{"compound": "LaZnGa", "space_group": "P-6m2", "method": "PBEsol", "density of states within about 0.2 eV of the Fermi level [states/eV per atom]": 0.916, "mean Fermi velocity [10⁵ m/s]": 3.247}
{"compound": "AlGa₂TiP₄", "space_group": "Pm, monoclinic", "method": "PBE", "density [g/cm³]": 3.287, "mean distance to the nearest neighbour [Å]": 2.394, "lattice constant a [Å]": 6.437, "lattice constant b [Å]": 3.875, "lattice constant c [Å]": 6.848, "β of the conventional cell [°]": 90.11}
{"compound": "HgY", "space_group": "Pm3̄m, cubic", "experimental value": "volume = 24.92 Å³/atom (diffraction)", "method": "PBEsol", "volume [Å³ per atom]": 24.6}
{"compound": "WSSe", "system": "two-dimensional crystal, biaxial strain ε∥ = +2%", "method": "PBE", "energy relative to the unstrained cell [meV/atom]": 11.14, "mean in-plane stress, positive in tension [N/m]": 2.939}
{"compound": "PdAu2In3", "space_group": "Cmmm", "method": "PET-OMAD-S (machine-learned potential)", "remark": "doubtful: it relaxed to a cell whose proportions differ from the given one's by over 8%", "lowest optical phonon at the zone centre (negative if imaginary) [cm⁻¹]": 33.43}
{"compound": "Pt₃TiSi₄", "space_group": "Pm, monoclinic", "method": "r2SCAN", "density of states within about 0.2 eV of the Fermi level [states/eV per atom]": 0.513}
{"compound": "In3Al2BN6", "space_group": "P31m", "method": "PET-OMat-S (machine-learned potential)", "shear modulus (Hill average) [GPa]": 79.10, "Young's modulus (Hill average) [GPa]": 203.7, "elastic constant C11 [GPa]": 252.4, "elastic constant C12 [GPa]": 116.2, "elastic constant C13 [GPa]": 82.54, "elastic constant C33 [GPa]": 380.0}
{"compound": "baddeleyite-type HfO₂", "system": "(100) in-plane biaxial strain of -1%", "experimental value": "HfO2 (P21/c): a = 5.116, b = 5.172, c = 5.295 Å (on the paper's own axes); unstrained HfO2 (monoclinic, baddeleyite type, P21/c): density = 10.108 g/cm³ (298 K, X-ray density)", "method": "PBE", "lattice constant a [Å]": 5.206, "lattice constant b [Å]": 5.165, "lattice constant c [Å]": 5.289, "density [g/cm³]": 9.974, "mean distance to the nearest neighbour [Å]": 2.087, "shortest distance from Hf to its first shell of neighbours [Å]": 2.055}